Calculated properties

| crystal | space group | case | functional | volume [Å3/atom] | expt. |
|---|---|---|---|---|---|
| RbKLi₂Mn₄As₄ | Pmma, no. 51 | - | DFT-r2SCAN | 22.0 | - |
| NiRh₃ | P6₃/mmc, no. 194 | - | DFT-r2SCAN | 13.2 | - |
| ScIn₃O₆ | R3, no. 146 | - | DFT-r2SCAN | 12.5 | - |
| Y₂CoAl | P6₃/mmc, no. 194 | - | DFT-r2SCAN | 23.7 | - |
| ZnIn₂SnN₄ | Pmn2₁, no. 31 | - | DFT-r2SCAN | 14.5 | - |
| Ta14Nb8HgBi4 | P4/mmm | - | DFT-r2SCAN | 21.2 | - |
| Ta₆V₈Ge₃C₁₀As₃ | Pm, no. 6 | - | DFT-r2SCAN | 12.1 | - |
| Al₂Ti₃N₄ | P3̄m1, no. 164 | - | DFT-r2SCAN | 10.1 | - |
| TaIr₂Ga₂ | I4/mmm, no. 139 | - | DFT-r2SCAN | 15.1 | - |
| Y2W3O12 | R-3c | - | DFT-r2SCAN | 21.9 | - |
| sulvanite-type Cu₃VTe₄ | - | - | DFT-r2SCAN | 25.7 | - |
| Ta₃NbMn₄Co₈Sb₈ | C2, no. 5 | - | DFT-r2SCAN | 17.1 | - |
| B₄ON₃F | Pnma, no. 62 | - | r2SCAN+rVV10 | 9.3 | - |
| Li₂SrO₂ | Pnma, no. 62 | - | DFT-r2SCAN | 11.0 | - |
| NaAgAl₂F₈ | Amm2, no. 38 | - | DFT-r2SCAN | 12.3 | - |
| Cs₂NiC₂ | P3̄m1, no. 164 | - | r2SCAN+rVV10 | 26.7 | - |
| Li₃Ni₂ZnAs₃ | Amm2, no. 38 | - | r2SCAN+rVV10 | 14.3 | - |
| Zn₁₇Zr₁₇TaN₃₆ | Cm, no. 8 | - | DFT-r2SCAN | 12.4 | - |
| Zn₁₆Ge₇Te₃₂ | P4̄2m, no. 111 | spin polarisation off | r2SCAN+rVV10 | 30.6 | - |
| TiTa3C4 | Pm-3m | - | DFT-r2SCAN | 10.9 | - |
| Hf₂ReCo | Fm3̄m, no. 225 | - | DFT-r2SCAN | 16.7 | - |
| Er₂ZrNi₂ | R3̄, no. 148 | - | DFT-r2SCAN | 20.2 | - |
| K₂Nd₁₈Te₂₁ | P6̄2m, no. 189 | - | r2SCAN+rVV10 | 34.0 | - |
| MgRh2Sn2 | P-3m1 | - | DFT-HSE06 | 18.4 | - |
| CaY₇Si₈Te₂₄ | R3, no. 146 | - | r2SCAN+rVV10 | 32.8 | - |
| Ta7In2C6 | P-3m1 | - | DFT-r2SCAN | 13.1 | - |
| Zn₂FeAl₃O₈ | R3̄m, no. 166 | - | r2SCAN+U | 9.8 | - |
| Pb₂WO₅ | C2/m, no. 12 | - | DFT-r2SCAN | 17.6 | - |
| Ga2Ti4O9 | C2/c | - | DFT-r2SCAN | 12.5 | - |
| BeZrTe | Cmcm | - | r2SCAN+rVV10 | 20.4 | - |
| Sc₃WRu₄ | R3̄m, no. 166 | - | DFT-r2SCAN | 15.8 | - |
| α-NiAs₂ | - | - | DFT-r2SCAN | 16.0 | volume = 16.03 Å³/atom (diffraction) |